Computed values

GGA-PBEsol predicts that Ag2MgC2O6 in R-3 has a volume of 11 Å³ per atom.

GGA-PBE predicts that rhombohedral Ga3AlSb4 in R3m (+2% uniaxial strain along [0001]) has a volume of 30 Å³ per atom.

rigid-ion Morse (force field) gives wurtzite MgO in P63mc a volume of 12 Å³ per atom. Measurements on MgO (Fm-3m) find a volume of 9.31 Å³/atom (296 K, diffraction).

PET-MAD-S 1.6 (machine-learned potential) predicts that tetragonal Zn2SeTe in P-4m2 (-0.5% biaxial strain in the (100) plane) has a volume of 25 Å³ per atom.

GGA-PBEsol gives AlB2-type HfB2 a volume of 10 Å³ per atom. Experimentally, it has a volume of 9.90 Å³/atom (diffraction).

optB88-vdW gives monoclinic GaSe in C2/m a volume of 26 Å³ per atom. When GaSe (P63/mmc) is measured, the volume is 24.24 Å³/atom (diffraction).

SevenNet-l3i5 (machine-learned potential) gives CrMoO6 in P4/mmm (at 7.5 GPa) a volume of 13 Å³ per atom.

PBE+D3 gives tetragonal SnTe2 in I-42d a volume of 38 Å³ per atom.